Q: What does PET-OMat-S (machine-learned potential) give for Ti₄VC₂N₃ (R3m)?
A: The frequency of the lowest Γ-point optical mode (negative values denote imaginary frequencies) is 124.5 1/cm.

Task: estimate the r²SCAN result for Zr8MnNi (C2/m) (+0.75% uniaxial strain along [010]).
Answer: unit cell dimension a 11.31 Å, lattice constant b 3.291 Å, c-axis length 11.01 Å, density ρ 6.838 g cm⁻³, avg. NN distance rNN 2.762 Å and minimum distance from Mn to its nearest neighbors 2.683 Å

Task: estimate the LDA result for RhPdBi (P4/nmm).
Answer: cell volume per atom 18 A^3/atom

Task: estimate the optB86b-vdW result for NbWCr₂ (Fm3̄m).
Answer: formation energy per atom 0.0 eV per atom

Q: What does HSE06 give for LaLi5 (F-43m)?
A: The calculated bandgap is 0.0 eV.

Task: estimate the r²SCAN result for U₂NBiTe₂ (P4̄m2).
Answer: net magnetization 0.9 μB/atom

Q: What does r²SCAN give for TiAl3-type VPt₃ (-0.75% biaxial strain in the (100) plane)?
A: The cell volume per atom is 15 A^3/atom.
Measurements on unstrained VPt3 (I4/mmm) find a volume of 14.36 Å³/atom (diffraction).

Q: What does PBEsol give for CdMg₄S₃Te₂ (Imm2)?
A: The Voigt–Reuss–Hill shear modulus is 14.35 GPa, the Young's modulus E in the Hill approximation is 39.16 GPa, the Poisson's ratio (Voigt–Reuss–Hill average) is 0.364, the polycrystalline P-wave velocity is 4.391 km s⁻¹ and the shear sound speed (polycrystalline) is 2.028 km s⁻¹.

Task: estimate the MS2 result for Li2CsICl2 (I-42m) (remark: doubtful: it includes the strain energy of another functional's geometry).
Answer: formation energy per atom -1.8 eV per atom

Task: estimate the PBEsol result for MgVF₆ (C2/m) (-2% biaxial strain in the (100) plane).
Answer: cell volume per atom 13 A^3/atom

Q: What does PBEsol+D3(BJ) give for Sr₅Bi₂OS (P4/mmm) (remark: doubtful: it includes the strain energy of another functional's geometry)?
A: The formation energy per atom is -1.7 eV per atom.

Q: What does r2SCANh give for K₂S₅ (C2/m)?
A: The calculated smallest direct gap is 2.517 eV.

Q: What does r²SCAN give for Nb6GaGe (Pm-3)?
A: The average DOS within approximately ±0.2 eV of the Fermi level is 1.341 states/eV per atom.

Task: estimate the LDA result for NaCdF₃ (R3c).
Answer: Voigt–Reuss–Hill shear modulus 18.57 GPa, Young's modulus E in the Hill approximation 51.08 GPa, second-order elastic constant C11 109.4 GPa, second-order elastic constant C12 70.67 GPa and second-order elastic constant C13 55.34 GPa

Task: estimate the HSE06 result for chalcopyrite AgInS₂.
Answer: cell volume per atom 25 A^3/atom
In experiments on it, the volume is 24.16 Å³/atom (diffraction).

Task: estimate the SevenNet-l3i5 (machine-learned potential) result for TaVMn (Imma) (remark: without LO-TO splitting).
Answer: highest optical phonon frequency at Γ 333 1/cm

Task: estimate the PBEsol result for Cu2Sn3Pb (Pn-3m).
Answer: formation energy per atom 0.1 eV per atom

Task: estimate the DD-PBE0 result for LaYO₃ (R3̄) (+0.75% biaxial strain in the (11-20) plane).
Answer: calculated smallest direct gap 6.664 eV

Q: What does r²SCAN give for ZrTiIr (Imma) (-1% biaxial strain in the (001) plane)?
A: The maximum first-shell Ir–neighbour separation r_max is 3.136 Å and the strain along the (001) plane normal is 1.013 %.

Q: What does PET-OMat-S+D3(BJ) (machine-learned potential) give for CS₁₄ (R3̄m) (at 3 GPa) (remark: without LO-TO splitting)?
A: The highest optical phonon frequency at Γ is 1517 1/cm.

Task: estimate the HSE06+BSE result for CdGe₂O₅ (P1̄).
Answer: refractive index n at 589 nm with electron-hole interaction 2.004

Q: What does r²SCAN give for Ge7C (P-43m) (+1.6% biaxial strain in the (111) plane, other dimensions held)?
A: The avg. NN distance rNN is 2.251 Å, the minimum distance from Ge to its nearest neighbors is 2.125 Å and the maximum first-shell Ge–neighbour separation r_max is 2.457 Å.

Task: estimate the HSE06 result for Rb₂SiH₆ (Fm3̄m).
Answer: calculated bandgap 3.2 eV

Task: estimate the PBEsol result for Sc2ZnSnN4 (Pm).
Answer: cell volume per atom 14 A^3/atom

Q: What does PET-MAD-S 1.6 (machine-learned potential) give for RuRh₂In₃ (I4/mmm) (I4/mmm order with 56% unlike pairs)?
A: The energy difference ΔE with respect to the P4/mmm ordered configuration is -15.99 meV atom⁻¹.

Q: What does rSCAN give for SrIr₄P₃ (P4/mmm) (remark: doubtful: it includes the strain energy of another functional's geometry)?
A: The formation energy per atom is -0.8 eV per atom.

Q: What does rev-vdW-DF2 give for Pb2GeBr6 (R-3m)?
A: The formation energy per atom is -1.1 eV per atom.

Task: estimate the LAK result for Mg₂Ti₂Ir₂InAl (P4̄m2).
Answer: calculated smallest direct gap 1.211 eV

Task: estimate the revTPSS result for SrHSeBr (P6₃mc).
Answer: cell volume per atom 28 A^3/atom

Task: estimate the PBEsol result for CaGeS2 (Fd-3m).
Answer: frequency of the lowest Γ-point optical mode (negative values denote imaginary frequencies) 35.04 1/cm, lowest photon energy hν with α ≥ 10 μm⁻¹ 2.533 eV, reflectance at 589 nm 34.59 %, n(589 nm) 3.851, 589 nm extinction coefficient 0.140 and n(193 nm) 0.675

Q: What does PBEsol give for AgZnIn2 (R-3m) (+2.4% biaxial strain in the (0001) plane) (remark: doubtful)?
A: The mean Fermi velocity ⟨vF⟩ is 9.602 10⁵ m/s.

Q: What does SevenNet-0 (machine-learned potential) give for Zr₄CdC₂As (P6̄m2)?
A: The formation energy per atom is -0.8 eV per atom.